Simulation summary

Calculations on Li2ScTaCo4 in R-3m, no. 166 with rSCAN yield a DOS within ~0.2 eV of EF of 0.684 states/eV per atom. Calculations on ZrSiGe2 in P-4m2, no. 115 with r2SCAN+rVV10 yield a DOS within ~0.2 eV of EF of 0.360 states/eV per atom and a Fermi velocity averaged over the Fermi surface of 3.336 10⁵ m/s. Calculations on K2In3Ga3 in R3m, no. 160 with r²SCAN (remark: doubtful) yield a DOS within ~0.2 eV of EF of 0.230 states/eV per atom. Calculations on K2Br3 in R-3c, no. 167 with r²SCAN yield a DOS within ~0.2 eV of EF of 0.949 states/eV per atom. With GGA-PBE, we obtain for B2 CoGa (-1.2% uniaxial strain along [110]) a DOS within ~0.2 eV of EF of 0.615 states/eV per atom, a Fermi velocity averaged over the Fermi surface of 2.731 10⁵ m/s, a ΔE vs. the undeformed cell of 0.685 meV/atom and a uniaxial stress (+ tensile, − compressive) of -1.451 GPa. Calculations on Sr2SbNbO6 in Pmm2, no. 25 with GGA-PBE yield a DOS within ~0.2 eV of EF of 0.156 states/eV per atom. With GGA-PBEsol, we obtain for HfTi2Nb2N5 in R3m a DOS within ~0.2 eV of EF of 0.370 states/eV per atom. With GGA-PBE, we obtain for L12 Fe3Ga (-2.4% uniaxial strain along [001]) a DOS within ~0.2 eV of EF of 0.456 states/eV per atom, a spin polarization near the Fermi level of -33.97 %, a largest atomic spin magnetic moment of 2.424 μB, a ΔE vs. the undeformed cell of 0.909 meV/atom and a uniaxial stress (+ tensile, − compressive) of -1.010 GPa. In experiments on unstrained Fe3Ga (Fm-3m), the ordered moment is 2.5 μB (for Fe). With GFN1-xTB (tight binding), we obtain for GeSi4C in Imm2, no. 44 (+1% uniaxial strain along [001]) a DOS within ~0.2 eV of EF of 0.041 states/eV per atom, a ΔE vs. the undeformed cell of 0.645 meV/atom and a uniaxial stress (+ tensile, − compressive) of 1.028 GPa. With GGA-PBEsol, we obtain for TaVSe5 in I4mm (at 2 GPa) a DOS within ~0.2 eV of EF of 0.638 states/eV per atom. With LDA, we obtain for CoNi2Si6 in P-3m1, no. 164 (-0.5% biaxial strain in the (0001) plane) a DOS within ~0.2 eV of EF of 0.201 states/eV per atom. Calculations on Au in Fm-3m (at 2 GPa) with GGA-PBEsol yield a DOS within ~0.2 eV of EF of 0.281 states/eV per atom, a Fermi velocity averaged over the Fermi surface of 13.44 10⁵ m/s, a direction-averaged ωp of 8.994 eV and a directionally averaged resistivity–mean free path product of 8.288 10⁻¹⁶ Ω m². When Au (Fm-3m) at ambient pressure is measured, the plasma energy is 8.45 eV (Drude fit to optical data). With LDA, we obtain for CuSnO2 in P4mm, no. 99 (-2.4% biaxial strain in the (001) plane) (remark: doubtful) a DOS within ~0.2 eV of EF of 0.290 states/eV per atom. Calculations on SiPt in I-4m2, no. 119 with rSCAN yield a DOS within ~0.2 eV of EF of 0.434 states/eV per atom. Calculations on Al2Te3 (aluminum telluride) in P-3m1, no. 164 with PBE+D3(BJ) yield a DOS within ~0.2 eV of EF of 0.345 states/eV per atom. With GGA-PBEsol, we obtain for La2MnAlO6 in P4/mmm, no. 123 (at 4 GPa) a DOS within ~0.2 eV of EF of 0.204 states/eV per atom and a spin polarization near the Fermi level of 64.92 %. With GGA-PBE, we obtain for Mg2Sn2Se3Te3 in Cm, no. 8 a DOS within ~0.2 eV of EF of 0.308 states/eV per atom. With PW91, we obtain for AuCu3Sn4 in C2/m, no. 12 (+3% shear strain between [010] and [100]) a DOS within ~0.2 eV of EF of 0.336 states/eV per atom, a ΔE vs. the undeformed cell of 2.325 meV/atom and a shearing stress (τ) of 1.229 GPa. Calculations on rock-salt TiN in Fm-3m with PBE+SOC yield a DOS within ~0.2 eV of EF of 0.430 states/eV per atom and a Fermi velocity averaged over the Fermi surface of 6.896 10⁵ m/s. Calculations on CrFeB8 in P2/m, no. 10 (+2.4% biaxial strain in the (001) plane, other dimensions held) with LAK (remark: doubtful: the average over energy may be far from the value at the Fermi level itself, and can even change the other way) yield a DOS within ~0.2 eV of EF of 0.092 states/eV per atom. With r²SCAN, we obtain for MgGeSi2P4 in I-4 a DOS within ~0.2 eV of EF of 0.212 states/eV per atom. Calculations on ReSSe in P-3m1, no. 164 (on the lattice of WSSe) with PBE+D3(BJ) yield a DOS within ~0.2 eV of EF of 0.709 states/eV per atom. With GGA-PBE, we obtain for CsCl-type nickel monosilicide a DOS within ~0.2 eV of EF of 0.319 states/eV per atom and a Fermi velocity averaged over the Fermi surface of 6.890 10⁵ m/s. With GGA-PBEsol, we obtain for MoNiSi2 in Pmn21 (remark: doubtful) a DOS within ~0.2 eV of EF of 0.206 states/eV per atom. With revPBE, we obtain for L10 NiFe in P4/mmm, no. 123 a DOS within ~0.2 eV of EF of 0.619 states/eV per atom, a Fermi velocity averaged over the Fermi surface of 4.721 10⁵ m/s, a spin polarization near the Fermi level of -31.77 % and a largest atomic spin magnetic moment of 2.586 μB. In experiments on NiFe (alloy, Fm-3m), the ordered moment is 2.6 μB (for Fe, neutron diffuse scattering). With GGA-PBE, we obtain for GaNbCGe in R3m, no. 160 (on the lattice of GaVCGe) a DOS within ~0.2 eV of EF of 0.412 states/eV per atom and a Fermi velocity averaged over the Fermi surface of 6.547 10⁵ m/s. Calculations on CoO in P42/mmc with LDA yield a DOS within ~0.2 eV of EF of 1.098 states/eV per atom, a Fermi velocity averaged over the Fermi surface of 1.671 10⁵ m/s, a spin polarization near the Fermi level of -56.39 % and a largest atomic spin magnetic moment of 0.436 μB. Experiment gives CoO (Fm-3m) an ordered moment of 3.8 μB (for Co, bulk). With PBE+D3(BJ), we obtain for Ti5AlI2 in I4/mmm, no. 139 (-2% uniaxial strain along [001]) (remark: doubtful: the average over energy may be far from the value at the Fermi level itself, and can even change the other way) a DOS within ~0.2 eV of EF of 1.022 states/eV per atom. Calculations on MoReS4 in R3m, no. 160 (at 1.5 GPa) with GGA-PBE yield a DOS within ~0.2 eV of EF of 0.600 states/eV per atom. With GGA-PBEsol, we obtain for ZrVAl6 in P4/mmm, no. 123 (+0.75% shear strain between [110] and [001]) a DOS within ~0.2 eV of EF of 0.633 states/eV per atom, a spin polarization near the Fermi level of 31.52 %, a largest atomic spin magnetic moment of 1.300 μB, a ΔE vs. the undeformed cell of 0.243 meV/atom and a shearing stress (τ) of 0.653 GPa. With revPBE, we obtain for MnGe2 in I4/mcm, no. 140 a DOS within ~0.2 eV of EF of 0.542 states/eV per atom, a spin polarization near the Fermi level of -14.91 % and a largest atomic spin magnetic moment of 1.759 μB. With PW91, we obtain for Ag6GaBi in Pmm2, no. 25 a DOS within ~0.2 eV of EF of 0.303 states/eV per atom.